First-principles data

V2Mn4Al3 in No. 164 by r²SCAN -> V/N 13.9 Å3/atom
Ti6CN2 in No. 136 by r²SCAN -> V/N 12.5 Å3/atom
Hg2BeTe3 in No. 36 by r2SCAN+rVV10 -> V/N 29.8 Å3/atom
Y3Cu2 in P4/mbm by r²SCAN -> V/N 23.5 Å3/atom
Ho6NiSe5 in No. 12 by r²SCAN -> V/N 23.5 Å3/atom
TlYSe2 in No. 166 by r2SCAN+rVV10 -> V/N 28.6 Å3/atom
Ba2CrO4 in No. 14 by r²SCAN -> V/N 17.0 Å3/atom; vs observed: Ba2CrO4 (Pna21): volume 16.76 Å³/atom (diffraction)
K2NaGaP2 in No. 72 by r²SCAN -> V/N 25.4 Å3/atom; vs observed: volume 25.56 Å³/atom (diffraction)
dizirconium silicide (Zr2Si) in No. 140 by r²SCAN -> V/N 19.4 Å3/atom; vs observed: volume 19.39 Å³/atom (diffraction)
magnesium aluminium oxide spinel in No. 227 by SCAN -> V/N 9.4 Å3/atom; vs observed: volume 9.87 Å³/atom (diffraction)
hexagonal caesium nickel fluoride by r2SCAN+U -> V/N 17.6 Å3/atom; vs observed: volume 17.60 Å³/atom (diffraction)
Sr2ZnReO6 in No. 87 by r²SCAN -> V/N 12.4 Å3/atom; vs observed: volume 12.46 Å³/atom (diffraction)